Simulation summary

RbAu3Si (R3m), +1% biaxial strain in the (11-20) plane
functional: HSE06
calculated electronic band gap: 0.26 eV

La₂Co₂O₃S₂ (No. 139)
functional: PBEsol+DMFT
remark: not the ground state
largest persistent d-electron local moment in the paramagnet: 2.817 μB
max. instantaneous d moment: 2.855 μB

ordered Mg₀.₈Zn₀.₂Se (No. 160)
functional: GGA-PBEsol
hole effective mass m_h* harmonically averaged over directions: 0.452 m0

Na₂BeGeSe₃S (No. 1)
functional: GGA-PBEsol
average high-frequency dielectric constant: 5.803
isotropically averaged refractive index n(λ → ∞): 2.409

CdBeSeTe (No. 156)
functional: r²SCAN
ρ_calc: 5.301 g cm⁻³
average nearest-neighbor distance: 2.437 angstrom
cell parameter a: 4.127 angstrom
unit-cell parameter c: 13.93 angstrom
average distance from the Be site to its 4 nearest neighbors: 2.426 angstrom

magnesium zinc oxide Mg₂ZnO₃ (No. 9), under biaxial strain of -1.2% in the (001) plane
functional: rigid-ion Morse (force field)
cell volume per atom: 11.8 Å3/atom

sodium silver scandium chloride NaAg₂ScCl₆ (No. 148), under uniaxial strain of -2% in the [11̄00] direction
functional: GGA-PBEsol
E_strained − E_unstrained: 0.774 meV/atom
longitudinal stress in uniaxial tension (+) or compression (−): -0.525 GPa

In3Ga4As7 (R3m)
functional: r²SCAN
remark: without LO-TO splitting
maximum zone-center phonon frequency (no LO-TO splitting): 272 cm^-1

InB3N4 (P-43m)
functional: GW (G0W0@PBEsol)
calculated minimum direct band gap: 4.578 eV

Fe₄As₃PTe₄ (No. 1)
functional: GGA-PBEsol
Hill shear modulus: 103.7 GPa
Hill-averaged Young's modulus: 246.9 GPa
ω_max(Γ) of the simulation cell: 405.5 cm^-1
mixing energy relative to FePTe and FeAsTe in the P21/c structure: 5.218 meV/atom
isotropic Poisson ratio (VRH): 0.190
speed of sound (longitudinal, polycrystalline): 5.812 km s⁻¹

L12 TaRh₃ (No. 221), under uniaxial strain of -1.2% in the [001] direction
functional: r²SCAN
lowest optical-branch frequency at the BZ center (negative for an imaginary mode): 125.3 cm^-1

RbGaAsH (No. 156)
functional: PET-OMat-S (machine-learned potential)
remark: without LO-TO splitting
maximum zone-center phonon frequency (no LO-TO splitting): 1512 cm^-1

Ta-Hf-Mo-Al compound TaHf₂Mo₃Al₂ (No. 5)
functional: GGA-PBEsol
lowest optical-branch frequency at the BZ center (negative for an imaginary mode): 28.32 cm^-1

Ti₄BN₃ (No. 166)
functional: GGA-PBEsol
lowest optical-branch frequency at the BZ center (negative for an imaginary mode): 165.7 cm^-1
300 K lattice-scattering resistivity in the basal plane: 25.62 μΩ-cm
phonon-limited resistivity along the c axis at 300 K: 37.44 μΩ-cm
electron-phonon coupling strength λ: 0.532
average distance an electron travels between collisions at 300 K: 5.950 nm

Hf₈CN (No. 225)
functional: r²SCAN
lowest optical-branch frequency at the BZ center (negative for an imaginary mode): 69.80 cm^-1

Ta-Rh compound Ta₅Rh (No. 123)
functional: optB86b-vdW
near-Fermi-level density of states (DOS, window half-width ≈ 0.2 eV): 0.822 states/eV per atom

silver zinc lead sulfide Ag₂ZnPbS₄ (No. 121), at 3 gigapascals
functional: GGA-PBEsol
near-Fermi-level density of states (DOS, window half-width ≈ 0.2 eV): 0.206 states/eV per atom

VPt₂S₅Se (No. 156)
functional: rVV10
remark: without LO-TO splitting
maximum zone-center phonon frequency (no LO-TO splitting): 326 cm^-1

YScAu (I4mm)
functional: GGA-PBEsol
θ_D^el: 206.4 K

BaAg2Te2 (P-3m1)
functional: mBEEF
average electron effective mass: 0.15 m0

GeSi₆C (No. 160), at 5 gigapascals
functional: r²SCAN
cell parameter a: 3.652 angstrom
unit-cell parameter c: 36.06 angstrom
ρ_calc: 3.029 g cm⁻³
average nearest-neighbor distance: 2.165 angstrom
shortest Ge–neighbor distance in the first coordination shell: 2.191 angstrom
largest Ge–ligand distance in the first coordination shell: 2.366 angstrom

Sc-Ti-V-Pd compound Sc₄TiVPd₆ (No. 12)
functional: r²SCAN
remark: doubtful
net magnetic moment μ: 0.22 μB/atom

Sr2NCl (R-3m)
functional: RPA@r2SCAN
formation enthalpy: -1.65 eV atom⁻¹

scandium indium selenide ScInSe₂ (No. 160)
functional: HISS
calculated minimum direct band gap: 2.247 eV

dicobalt boride (No. 140), at 8 gigapascals
functional: HSE12s
remark: doubtful: it relaxed to a cell whose proportions differ from the given one's by over 8%
cell volume per atom: 9.2 Å3/atom
measured: Co2B (I4/mcm) at ambient pressure: volume 8.85 Å³/atom (diffraction)

Li₂HgGeS₂Te₂ (No. 5)
functional: LC-ωPBE
calculated electronic band gap: 6.58 eV

magnesium mercury zinc sulfide MgHgZn₂S₄ (No. 160), under biaxial strain of -2.4% in the (0001) plane
functional: LDA
calculated minimum direct band gap: 0.759 eV

barium carbonate (No. 160), under biaxial strain of -1% in the (0001) plane
functional: rev-vdW-DF2
cell volume per atom: 14.7 Å3/atom
measured: unstrained BaCO3 (Pnma): volume 15.22 Å³/atom (diffraction)

stannite CZGeS (No. 121), -1.5% biaxial strain parallel to (001), zero out-of-plane strain
functional: HSE06
lowest optical-branch frequency at the BZ center (negative for an imaginary mode): 80.62 cm^-1

NaC₂O₂ (No. 12)
functional: GGA-PBEsol
formation enthalpy: -1.03 eV atom⁻¹

Ba3S2Se (P-3m1)
functional: GGA-PBEsol
bulk modulus B_0: 44 GPa

yttrium iron silicide YFeSi (No. 129)
functional: r²SCAN
remark: without LO-TO splitting
maximum zone-center phonon frequency (no LO-TO splitting): 386 cm^-1